First-principles data

Crystal	Space group	Case	Method	Result	lab value
SmS	Fm-3m	-	PBEsol	E$_f$ -2.3 eV atom⁻¹	formation enthalpy = -431 kJ/mol (cubic, 298 K)
GaReBe$_4$	F$\bar{4}$3m	uniaxially strained by +3% along [111]	r²SCAN	theoretical bandgap 0.0 eV	-
WS$_2$	-	free-standing 2D crystal	revPBE	average in-plane Young's modulus of the sheet 135.1 N/m	-
AuBr	P4$_2$/ncm	uniaxially strained by -1.5% along [100]	PBE+D3(BJ)	volume per atom 27 Å^3/atom	unstrained AuBr (P42/ncm): volume = 28.02 Å³/atom (diffraction)
InGa2AlSb4	Cm	at 4.5 GPa	PET-OMat-S (machine-learned potential)	volume per atom 29 Å^3/atom	-
In$_7$Te$_{10}$	R32	ε$_{biax}$ = -1.2% in the (11$\bar{2}$0) plane	PET-MAD-S 1.6 (machine-learned potential)	strain energy E$_s$ 1.305 meV per atom; mean in-plane stress σ$_∥$ (positive = tensile) -0.481 GPa	-
CuMg$_2$O$_3$	Immm	-	PBE	magnetic moment per atom 0.2 μB per atom	-
CuPt-ordered GaInSb$_2$	-	-	PBEsol	energy relative to the P$\bar{4}$m2 ordering 6.074 meV per atom	-